Simulation summary

Crystal	Space group	System	Method	Remark	Result	lab value
TaNiB2	Pnma	-	MACE-MPA-0 (machine-learned potential)	-	atomic volume 9.5 Å^3/atom	volume = 9.58 Å³/atom (diffraction)
Cu2WS4	-	arsenic atom occupying a sulfur lattice site in a sheet, with 6.25% arsenic	GGA-PBEsol	doubtful	ionization potential 5.56 eV	-